PBEsol, at 300 K with vibrations gives Al$_9$Au (space group Cmcm, no. 63) a mean atomic volume at T = 300 K from the PBEsol functional with lattice vibrations of 17.18 Å³/atom. r2SCAN+D4 predicts that MoPSe$_2$ (space group P$\bar{3}$m1, no. 164) has a magnetic moment per atom of 0.00 μ_B/atom. r2SCAN with the coupling to phonons gives Al$_2$CuTi (space group P4/mmm, no. 123) a Sommerfeld constant γ from r2SCAN of 4.73 mJ/(mol K²). r²SCAN gives ZnPtSi (space group Pnma, no. 62) a heat of formation of -0.49 eV atom⁻¹. HSE06 predicts that KIO3 (space group R-3) has a theoretical smallest valence-to-conduction band separation at the same k-point of 5.66 eV. Experimentally, KIO3 (P1) has an optical gap of 4.02 eV (single crystal, 298 K, optical absorption edge). a learned potential, quasi-harmonic to first order, on a structure that the potential relaxed and DFT didn't gives Ir$_3$Zr$_3$Hf$_2$H (space group P6$_3$/mcm, no. 193) a direction-averaged linear CTE at 300 K (MLIP) of 9.3 ppm/K, a mean linear thermal expansion coefficient from 300 to 1000 K predicted by a machine-learning potential of 10.0 ppm/K, a Grüneisen parameter γ at 300 K (MLIP) of 2.21, a thermal pressure coefficient αK_T at 300 K (MLIP) of 4.92 MPa/K, a linear thermal expansion coefficient along the a axis at 300 K from a machine-learning potential of 5.7 ppm/K and a linear thermal expansivity parallel to b at T = 300 K (machine-learned force field) of 5.7 ppm/K. r2SCAN+rVV10 gives CsAsH2 (space group Cmcm) a heat of formation of -0.35 eV atom⁻¹. r2SCAN+rVV10 predicts that AgEuCl$_4$ (space group I4$_1$/a, no. 88) has a cell volume per atom of 24.9 Å³/atom. r²SCAN gives Ru$_2$NbTb (space group Fm$\bar{3}$m, no. 225) a cell volume per atom of 17.4 Å³/atom. the Bethe-Salpeter equation (on r2SCAN's bands) gives Li2GeO3 (space group Cmc21) an E$_b$^BSE (lowest singlet exciton) of 0.958 eV, an energy separation from S$_1$ to the first bright excitonic state of 0.000 meV, an energy of the first non-dark singlet exciton relative to the lowest singlet of 0.000 meV, a first bright exciton's total oscillator strength of 0.37 per nm³, a lowest bright exciton oscillator strength for optimally polarised light of 1.1 per nm³ and a singlet–triplet exchange splitting of the lowest exciton of 293.7 meV. r2SCAN, of the electrons alone predicts that AuCsS (space group Cmcm, no. 63) has an index of refraction (n) of 2.025. HSE06 predicts that In$_2$BaTe$_4$ (space group Cccm, no. 66) has a theoretical energy band gap of 1.73 eV. r2SCAN+rVV10 gives WSi$_2$P$_4$ (space group P6$_3$/mmc, no. 194) a calculated density of 4.63 g cm⁻³, a signed distance to the hull of all other phases (positive above) of -18 meV atom⁻¹ and a cohesive energy (E$_{coh}$) of 4.90 eV atom⁻¹. PBEsol gives hafnium indium carbide MAX phase a ρ$_{el}$-ph (T = 300 K, lowest-resistivity direction) of 8.99 μΩ cm, a maximum-to-minimum directional resistivity ratio of 4.93 and a ρ(300 K) for 8 nm × 8 nm wire of 18.7 μΩ cm. PBEsol gives Hg$_3$BO$_3$ (space group R$\bar{3}$, no. 148) a heat of formation of -1.00 eV atom⁻¹. r²SCAN gives AgRhH$_2$ (space group R$\bar{3}$m, no. 166) a cell volume per atom of 9.3 Å³/atom. r2SCAN with the coupling to phonons predicts that Re$_2$NaO$_6$ (space group Fm$\bar{3}$m, no. 225) has a Sommerfeld constant γ from r2SCAN of 6.40 mJ/(mol K²). Boltzmann transport at a constant relaxation time (r2SCAN's bands fitted to HSE06's, with spin-orbit coupling) predicts that CuKH$_2$ (space group C2/c, no. 15) (temperature: 600, bands: hse06, doping: 21) has a CRTA Seebeck coefficient α at an n-type doping level of 10²¹ cm⁻³ and 600 K of -49 μV K⁻¹, an electron transport effective mass at 600 K and a carrier density of 10²¹ cm⁻³ of 0.54 m_e, a N$_v$*K* (n-type, n = 10²¹ cm⁻³, T = 600 K) of 1.9, a maximum n-type power factor at 600 K (τ = 10 fs) of 18.1 μW/(cm K²), a maximum n-type power factor along the best axis at 600 K (τ = 10 fs) of 29.8 μW/(cm K²) and an n-type power factor anisotropy at 600 K (best-axis peak over worst-axis value at the same doping) of 3.1. r2SCAN+rVV10 predicts that CsLuS2 (space group R-3m) has a heat of formation of -2.12 eV atom⁻¹. r²SCAN predicts that PtScAs (space group F$\bar{4}$3m, no. 216) has a cell volume per atom of 19.2 Å³/atom. at 0 K, r2SCAN gives V$_2$BeO$_6$ (space group C2, no. 5) a largest component of the clamped Pockels tensor of 2.36 pm/V, a maximum clamped electro-optic figure of merit n³r of 15.6 pm/V and a largest clamped electro-optic figure of merit n³r/ε with ε along the field of 1.99 pm/V. G0W0@r2SCAN gives BeOHF (space group Pna2$_1$, no. 33) (gap: G0W0, wavelength: 157, thickness: 500) a theoretical G0W0 band gap used for the scissor correction of the spectrum of 11.39 eV. r2SCAN+rVV10 predicts that ScHBr (space group R-3m) has a width of the photon-energy interval showing hyperbolic behaviour of 0.06 eV, a C* of 14, a L* value of 64, an a* (+ red, − green) of 4, a b* (yellowness/blueness) of -13 and a solar absorptance of a flat surface of 68 %. PBEsol, harmonic gives ThBeSn (space group I41md) (element: Sn) a softest optical mode frequency at q = 0 in GGA-PBEsol (negative if unstable) of 88 1/cm, a GGA-PBEsol frequency of the top Gamma-point phonon excluding the LO shift of 508 1/cm, a minimum phonon wavenumber over wave vectors that double the unit cell (DFT-PBEsol, negative when imaginary) of 54 1/cm, a most negative phonon frequency (PBEsol, 0 if no imaginary modes) of 0 1/cm, a maximum phonon frequency (PBEsol) of 508 1/cm and a PBEsol mean phonon frequency ⟨ω⟩ of 209 1/cm. r²SCAN predicts that Nb$_2$BaRaO$_7$ (space group Cmc2$_1$, no. 36) has a cell volume per atom of 15.3 Å³/atom. HSE06 predicts that MgSb2O6 (space group P312) has a theoretical smallest valence-to-conduction band separation at the same k-point of 2.77 eV, a calculated density of 6.25 g cm⁻³ and a signed distance to the hull of all other phases (positive above) of 115 meV atom⁻¹. When MgSb2O6 (P42/mnm) is measured, the optical gap is 4.05 eV (the middle of three measurements from 3.86 to 4.3 eV, at an unstated temperature). When MgSb2O6 (bystromite, P42/mnm) is measured, the density is 5.7 g/cm³ (natural mineral). HSE06, on the structure from r2SCAN+rVV10 gives NaAlSiO4 (space group Pca21) an ε$_∞$ (HSE06) of 2.29. r2SCAN+rVV10 predicts that Nb$_6$PbS$_8$ (space group P$\bar{3}$, no. 147) has a heat of formation of -1.23 eV atom⁻¹. r2SCAN, from the Fermi surface predicts that WNb (space group Cmmm, no. 65) has a directionally averaged Drude plasma energy of 6.66 eV. r²SCAN predicts that PdLiH$_3$ (space group P6/mmm, no. 191) has a cell volume per atom of 9.3 Å³/atom. HSE06 predicts that DySI (space group Pmmn, no. 59) (remark: 4f levels left out) has a theoretical smallest valence-to-conduction band separation at the same k-point of 3.55 eV. r²SCAN gives HgCaBa (space group I4mm, no. 107) a calculated density of 5.52 g cm⁻³ and a cohesive energy (E$_{coh}$) of 1.94 eV atom⁻¹.